{"formula": "cubic BaSnO₃", "xc": "r2SCAN, Reuss's bound at 300 K", "incompressibility [GPa]": 151, "experiment": "bulk modulus = 145.8 GPa (polycrystal, 95% dense, ultrasonic pulse-echo)"}
{"formula": "EuWO₄", "sg": "No. 88", "xc": "GGA-PBEsol", "E_f [eV atom⁻¹]": -2.69}
{"formula": "orthorhombic CuGeO₃", "xc": "BLYP", "remark": "it relaxed far from the starting structure", "spin moment per Cu atom [μB]": 0.54}
{"formula": "Zn₂GeO₄", "sg": "No. 148", "xc": "r²SCAN", "a [Å]": 14.249, "c-axis lattice parameter [Å]": 9.516, "experiment": "a = 14.27, c = 9.581 Å (diffraction)"}
{"formula": "tellurantimony (Sb₂Te₃)", "xc": "r2SCANh", "atomic volume [Å³ per atom]": 34.1, "experiment": "volume = 31.24 Å³/atom (diffraction)"}
{"formula": "CoPt₃", "sg": "No. 221", "xc": "OFR2", "a [Å]": 3.848, "experiment": "a = 3.831 Å (ordered Cu3Au type)"}
{"formula": "Ca2CuO3", "sg": "Immm", "xc": "PBE0", "Debye temperature (ΘD) [K]": 576, "experiment": "Debye temperature = 513 K (polycrystal, calorimetric, heat capacity fit)"}
{"formula": "Cs₂ZnGe₃S₈", "sg": "No. 14", "xc": "PBE+D3", "remark": "it relaxed far from the starting structure", "a [Å]": 7.265, "b [Å]": 16.971, "c-axis lattice parameter [Å]": 15.023, "crystallographic angle β [deg]": 124.37}
{"formula": "iron pyrite (FeS₂)", "xc": "BLYP", "static dielectric constant ε0": 25.5, "experiment": "static permittivity = 26.31 (infrared reflectivity oscillator fit)"}
{"formula": "Cs3Bi2Br9", "sg": "P-3m1", "xc": "optB88-vdW", "a [Å]": 7.935, "c-axis lattice parameter [Å]": 9.855, "experiment": "a = 7.956, c = 9.841 Å (powder XRD)"}
{"formula": "half-Heusler NbFeSb", "xc": "HSE06+D3", "spin moment per Nb atom [μB]": 0.00, "spin moment per Fe atom [μB]": 0.00}
{"formula": "alpha-GeSe", "xc": "revTPSS", "atomic volume [Å³ per atom]": 22.6, "experiment": "volume = 22.91 Å³/atom (diffraction)"}
{"formula": "monoclinic Ga₂O₃", "xc": "HSE", "calculated VBM–CBM gap [eV]": 4.17, "experiment": "band gap = 4.8 eV (β, 298 K)"}
{"formula": "gupeiite (Fe₃Si)", "xc": "r2SCAN+rVV10", "total magnetic moment per atom [μ_B/atom]": 1.62, "experiment": "saturation moment per atom = 1.2 μB (saturation magnetization)"}
{"formula": "Ag₂PdO₂", "sg": "No. 71", "xc": "DFT-LDA", "E_f [eV atom⁻¹]": -0.34}
{"formula": "Nd₁₀OSe₁₄", "sg": "No. 142", "xc": "BEEF-vdW", "remark": "4f levels left out", "calculated VBM–CBM gap [eV]": 1.50}
{"formula": "double perovskite Ba₂GdNbO₆", "sg": "No. 87", "xc": "HSEsol", "remark": "of the electrons alone, at long wavelengths", "refraction index": 2.08, "optical anisotropy Δn": 0.0185}
{"formula": "beta-pyrochlore CsOs₂O₆", "xc": "vdW-DF2", "P-wave velocity [km/s]": 5.59, "shear wave velocity [km/s]": 3.25, "Debye temperature (ΘD) [K]": 429, "experiment": "Debye temperature = 232 K (β-pyrochlore)"}
{"formula": "NdPt2", "sg": "Fd-3m", "xc": "r²SCAN", "atomic volume [Å³ per atom]": 19.4, "experiment": "volume = 18.98 Å³/atom (diffraction)"}
{"formula": "NbIr", "sg": "No. 123", "xc": "r2SCAN+D4", "isotropic shear modulus [GPa]": 113, "effective isotropic Young modulus Y [GPa]": 298, "polycrystalline Poisson's ratio ν": 0.323, "elastic stiffness coefficient c11 [GPa]": 462, "elastic stiffness coefficient c12 [GPa]": 155, "elastic stiffness coefficient c13 [GPa]": 206, "experiment": "Young's modulus = 268 GPa (L1_0)"}
{"formula": "carlinite (Tl₂S)", "xc": "GGA-PBEsol", "E_f [eV atom⁻¹]": -0.31, "experiment": "Tl2S (R-3): formation enthalpy = -97.1 kJ/mol, or -0.335 eV/atom (298 K)"}
{"formula": "2H-SnS₂", "sg": "No. 164", "xc": "LAK", "remark": "without LO-TO splitting", "highest-frequency Γ mode without LO–TO splitting [1/cm]": 338, "experiment": "highest zone-centre phonon = 339 cm⁻¹ (single crystal, room-temperature far-infrared reflectivity)"}
{"formula": "orthorhombic perovskite SmScO₃", "case": "geometry: r2SCAN", "xc": "G0W0@HSE06", "remark": "4f levels left out", "calculated VBM–CBM gap [eV]": 7.45, "experiment": "SmScO3 (Pnma): band gap = 5.55 eV (film, ellipsometry)"}
{"formula": "CsYZnSe₃", "sg": "No. 63", "xc": "r2SCANh", "calculated VBM–CBM gap [eV]": 3.22, "experiment": "optical gap = 2.29 eV (orthorhombic, (001) face)"}